With DFT (PBEsol), we obtain for MoW2Al6 in C222 (at 6 GPa) a D(E) averaged from about 0.2 eV below to about 0.2 eV above E_F of 0.681 states/eV per atom.

Calculations on LaMnTiSi2 in I-4m2 (on the lattice of LaMnTiGe2) with DFT (LDA) yield a D(E) averaged from about 0.2 eV below to about 0.2 eV above E_F of 0.562 states/eV per atom, a spin polarization near the Fermi level of -43.10 %, a largest local spin magnetic moment μ_spin of 1.711 μB, a magneto-crystalline anisotropy energy per atom (positive values indicate an easy axis) of 0.017 meV per atom, a K_u of 0.148 MJ/m³ and a μ_orb of the most magnetic element of 0.038 μB.

Calculations on Hg4Ag5 in I4/mmm (on the lattice of Au4Ag5) with DFT (r2SCAN) yield a D(E) averaged from about 0.2 eV below to about 0.2 eV above E_F of 0.255 states/eV per atom.

With DFT (LDA), we obtain for BeSnSi2As4 in I-4 a D(E) averaged from about 0.2 eV below to about 0.2 eV above E_F of 0.519 states/eV per atom.

With MS0, we obtain for Sc4ZrN5 in I4/m a D(E) averaged from about 0.2 eV below to about 0.2 eV above E_F of 0.141 states/eV per atom.

With DFT (r2SCAN), we obtain for Cs2KVF6 in Fm-3m a D(E) averaged from about 0.2 eV below to about 0.2 eV above E_F of 0.830 states/eV per atom and a spin polarization near the Fermi level of 100 %.

With WC, we obtain for Nb2SiC in #194 (+1% biaxial strain in the (0001) plane) a D(E) averaged from about 0.2 eV below to about 0.2 eV above E_F of 0.346 states/eV per atom.

Calculations on white tin (elemental tin) (+2.4% uniaxial strain along [001]) with SCAN yield a D(E) averaged from about 0.2 eV below to about 0.2 eV above E_F of 0.460 states/eV per atom and a mean magnitude of the group velocity on the Fermi surface of 12.76 10⁵ m/s.

With r2SCAN+rVV10, we obtain for 2H-tantalum(IV) telluride in #194 a D(E) averaged from about 0.2 eV below to about 0.2 eV above E_F of 0.891 states/eV per atom and a relative energy (octahedral 1T polymorph taken as zero) of -6.40 meV per atom.

Calculations on Au2AgCu2Ga2 in C2/m with DFT (r2SCAN) yield a D(E) averaged from about 0.2 eV below to about 0.2 eV above E_F of 0.254 states/eV per atom.

With vdW-DF, we obtain for Hf2Zr3N5 in #139 a D(E) averaged from about 0.2 eV below to about 0.2 eV above E_F of 0.321 states/eV per atom.

Calculations on Ti2Pt3 in #63 (+1.6% uniaxial strain along [001]) with DFT (PBEsol) yield a D(E) averaged from about 0.2 eV below to about 0.2 eV above E_F of 0.637 states/eV per atom, an elastic strain energy of 2.863 meV per atom and a uniaxial normal stress (compression negative) of 4.014 GPa.

Calculations on Ti3CoIr2Si3 in #156 with DFT (r2SCAN) yield a D(E) averaged from about 0.2 eV below to about 0.2 eV above E_F of 0.649 states/eV per atom.

With r2SCAN+rVV10, we obtain for WCo3Si5 in #119 (-0.8% biaxial strain in the (001) plane) a D(E) averaged from about 0.2 eV below to about 0.2 eV above E_F of 0.256 states/eV per atom, an elastic strain energy of 1.590 meV per atom and an average in-plane normal stress (+ tensile, − compressive) of -2.437 GPa.

Calculations on Ta4GaGeC2 in P-6m2 with LAK yield a D(E) averaged from about 0.2 eV below to about 0.2 eV above E_F of 0.355 states/eV per atom.

With DFT (PBEsol), we obtain for LaIrPd in #74 (+4.5% biaxial strain in the (001) plane, other dimensions held) a D(E) averaged from about 0.2 eV below to about 0.2 eV above E_F of 0.715 states/eV per atom, an elastic strain energy of 70.35 meV per atom and an average in-plane normal stress (+ tensile, − compressive) of 11.82 GPa.

Calculations on FeAg3 in #221 with WC (remark: not the ground state) yield a D(E) averaged from about 0.2 eV below to about 0.2 eV above E_F of 1.559 states/eV per atom, a mean magnitude of the group velocity on the Fermi surface of 2.114 10⁵ m/s, a spin polarization near the Fermi level of -78.52 %, a largest local spin magnetic moment μ_spin of 3.029 μB, a Voigt–Reuss–Hill shear modulus of 13.60 GPa and a Young's modulus (Voigt–Reuss–Hill average) of 39.32 GPa.

With optB86b-vdW, we obtain for TiZnCd2 in #123 a D(E) averaged from about 0.2 eV below to about 0.2 eV above E_F of 0.931 states/eV per atom and a mean magnitude of the group velocity on the Fermi surface of 3.181 10⁵ m/s.

With AM05, we obtain for Sr2Ag2PSb in #187 (at 2 GPa) a D(E) averaged from about 0.2 eV below to about 0.2 eV above E_F of 0.053 states/eV per atom.

With vdW-DF2, we obtain for TiV2CrC4 in #160 (-0.75% biaxial strain in the (0001) plane) a D(E) averaged from about 0.2 eV below to about 0.2 eV above E_F of 0.514 states/eV per atom.

With DFT (PBEsol), we obtain for W4Ru5Ag in #12 a D(E) averaged from about 0.2 eV below to about 0.2 eV above E_F of 0.629 states/eV per atom, a Voigt–Reuss–Hill shear modulus of 142.0 GPa, a Young's modulus (Voigt–Reuss–Hill average) of 367.9 GPa, a Poisson's ratio (Voigt–Reuss–Hill average) of 0.296, a polycrystalline P-wave velocity of 5.638 km s⁻¹ and a speed of sound (shear waves, polycrystal) of 3.036 km s⁻¹.

Calculations on UCu2P2 in P-3m1 (+2.25% biaxial strain in the (10-10) plane) with PBEsol+SOC yield a D(E) averaged from about 0.2 eV below to about 0.2 eV above E_F of 0.973 states/eV per atom, a largest local spin magnetic moment μ_spin of 1.698 μB and a highest atom-resolved orbital moment m_L in absolute value of 1.905 μB. Measurements on unstrained UCu2P2 (P-3m1) find an ordered moment of 2 μB (for U).

With DFT (PBEsol), we obtain for BaSc2FeO6 in #148 a D(E) averaged from about 0.2 eV below to about 0.2 eV above E_F of 0.541 states/eV per atom, a spin polarization near the Fermi level of -100 % and a largest local spin magnetic moment μ_spin of 1.697 μB.

With DFT (LDA), we obtain for Pt3Ni3Zn2 in #47 a D(E) averaged from about 0.2 eV below to about 0.2 eV above E_F of 1.084 states/eV per atom, a spin polarization near the Fermi level of -9.44 % and a largest local spin magnetic moment μ_spin of 0.401 μB.

With hybrid DFT (HSE06), we obtain for Cu3SbS4 in #215 (on the lattice of Cu3AsS4) a D(E) averaged from about 0.2 eV below to about 0.2 eV above E_F of 0.072 states/eV per atom.

Calculations on Ga4N2PAs in #156 with hybrid DFT (HSE06) yield a D(E) averaged from about 0.2 eV below to about 0.2 eV above E_F of 0.049 states/eV per atom.

With DFT (r2SCAN), we obtain for Hf8Zn in #139 (at 2 GPa) a D(E) averaged from about 0.2 eV below to about 0.2 eV above E_F of 0.867 states/eV per atom.

With DFT (r2SCAN), we obtain for Hf8Cr in #139 (on the lattice of Nb8Cr) a D(E) averaged from about 0.2 eV below to about 0.2 eV above E_F of 1.283 states/eV per atom.

With HISS, we obtain for CoPt7 in #225 (remark: doubtful) a D(E) averaged from about 0.2 eV below to about 0.2 eV above E_F of 0.424 states/eV per atom, a Voigt–Reuss–Hill shear modulus of 107.7 GPa, a Young's modulus (Voigt–Reuss–Hill average) of 284.2 GPa, a c11 of 375.4 GPa, a c12 of 207.2 GPa and a c44 of 127.0 GPa.

Calculations on Ta4Re in #87 with LAK yield a D(E) averaged from about 0.2 eV below to about 0.2 eV above E_F of 0.744 states/eV per atom.

With SCAN+rVV10, we obtain for Y2O in P-3m1 a D(E) averaged from about 0.2 eV below to about 0.2 eV above E_F of 0.980 states/eV per atom and a mean magnitude of the group velocity on the Fermi surface of 2.915 10⁵ m/s.

Calculations on CrMoRu6 in #187 (+3% uniaxial strain along [11-20], other dimensions held) with hybrid DFT (HSE06) (remark: doubtful: this method may have relaxed the cell to another structure than the given one) yield a D(E) averaged from about 0.2 eV below to about 0.2 eV above E_F of 0.762 states/eV per atom, an elastic strain energy of 15.15 meV per atom and a uniaxial normal stress (compression negative) of 13.87 GPa.